Computed values

A (11-20) slab of CrMo2VN4 (P-6m2) (4.1-Å-thick slab) was studied in hybrid DFT (HSE06), where its calculated energy band gap equals 0.00 eV. An isolated sheet of α-MgCl2 (R-3m) (1-layer slab) was studied in GW (G₀W₀@r2SCAN) (remark: doubtful), where its calculated energy band gap equals 9.93 eV. Measurements on bulk MgCl2 (R-3m) find a band gap of 9.2 eV. SnCd3S4 (I-42m) was studied in SCAN, where its calculated energy band gap equals 1.52 eV. A (010) slab of WSb2S (C2/m) (7.9-Å-thick slab) was studied in vdW-DF3-opt1, where its calculated energy band gap equals 0.00 eV. Within LAK, CuRb2Cl2Br2 (Cmce) is found to have a calculated energy band gap of 0.97 eV. In the lab, it shows an optical gap of 1.88 eV (powder, called the band gap by the source). A (10-10) slab of Al3As2Sb (P63mc) (10.7-Å-thick slab) was studied in WC, where its calculated energy band gap equals 0.84 eV. A (10-10) slab of Ni2W (P6/mmm) (3.5-Å-thick slab) was studied in DFT (PBEsol), where its calculated energy band gap equals 0.00 eV. A (11-20) thin film of RhLaGe (~8 Å thick, indexed on the ordered crystal's axes, outermost Ge replaced by Pb) was studied in DFT (LDA), where its calculated energy band gap equals 0.00 eV. Within hybrid DFT (HSE06), the (001) surface of Au3In2Bi2 (C2/m) (5.7 Å film) is found to have a calculated energy band gap of 0.00 eV. Within HISS, VScO4 (P2/c) is found to have a calculated energy band gap of 4.07 eV. In experiments on VScO4 (I41/amd), the optical gap is 3.49 eV (77 K, lowest band of the luminescence excitation spectrum). A (001) slab of MoTaB (Cmcm) (7.9-Å-thick slab) was studied in rev-vdW-DF2, where its calculated energy band gap equals 0.00 eV. Within hybrid DFT (HSE06), a (001) slab of Sc4O5 (I4/m) (4.3-Å-thick slab) is found to have a calculated energy band gap of 0.44 eV. A (110) slab of GaCoZr4 (P4/mcc) (9.2-Å-thick slab) was studied in r2SCAN+rVV10, where its calculated energy band gap equals 0.00 eV. Within GW (G₀W₀@r2SCAN), a (100) slab of okayamalite (Ca2B2SiO7) (3.5-Å-thick slab) (remark: doubtful) is found to have a calculated energy band gap of 7.41 eV. The (110) surface of La2AgCu (P4/mmm) (10.5 Å film) was studied in HISS, where its calculated energy band gap equals 0.00 eV. Sc3Sb2Te (C2/m) was studied in hybrid DFT (HSE06), where its calculated energy band gap equals 0.00 eV. A (100) slab of Ni2Ti6N (C2/m) (10.1-Å-thick slab) was studied in hybrid DFT (HSE06), where its calculated energy band gap equals 0.00 eV. Within HSEsol, a (100) thin film of In2Te (~9 Å thick, outermost In replaced by Au) is found to have a calculated energy band gap of 0.00 eV. Within HISS, a (100) thin film of TaLaGe (~8 Å thick, indexed on the ordered crystal's axes) is found to have a calculated energy band gap of 0.00 eV. A (100) slab of InTlF3 (I4/mmm) (4.3-Å-thick slab) was studied in DFT (PBEsol), where its calculated energy band gap equals 3.23 eV. Hf4Bi3Sb5 (Fmm2) was studied in HSE12s+SOC, where its calculated energy band gap equals 0.00 eV. Within HSE12s, a (100) slab of RuCr4 (I4/m) (9.6-Å-thick slab) is found to have a calculated energy band gap of 0.00 eV. A (11-20) slab of PdYAs (P63mc) (6.4-Å-thick slab) was studied in TASK, where its calculated energy band gap equals 0.46 eV. Within vdW-DF3-opt1, Ga4V2Hf (I4/mmm) is found to have a calculated energy band gap of 0.00 eV. In experiments on it, the band gap is 0 eV (a metal, no gap). A (110) slab of Mo3W4 (C2/m) (8.6-Å-thick slab) was studied in hybrid DFT (HSE06), where its calculated energy band gap equals 0.00 eV. Within HSE03, Ni5Ir (P-62m) is found to have a calculated energy band gap of 0.00 eV. Within hybrid DFT (HSE06), a (010) film of Ba2YS3 (about 13 Å thick (on the ordered crystal's own axes)) is found to have a calculated energy band gap of 0.00 eV. PdTa2S6 (C2/m) was studied in HSE06+D3(BJ) (remark: doubtful), where its calculated energy band gap equals 0.24 eV. Experiment gives PdTa2S6 (C2/m) a band gap of 0.82 eV (nanostructure, 3 layers). A (010) slab of Ni2Ti3Zr2 (C2/m) (9.7-Å-thick slab) was studied in r2SCAN+rVV10, where its calculated energy band gap equals 0.00 eV. A (110) slab of Al5Ni2RhRu2 (P4mm) (6.3-Å-thick slab) was studied in DFT (r2SCAN), where its calculated energy band gap equals 0.00 eV. A (100) thin film of AgMgSr (~8 Å thick, indexed on the ordered crystal's axes, outermost Ag replaced by Pt) was studied in DFT (LDA), where its calculated energy band gap equals 0.00 eV. Rb2Te5 (C2/m) was studied in hybrid DFT (HSE06), where its calculated energy band gap equals 1.02 eV.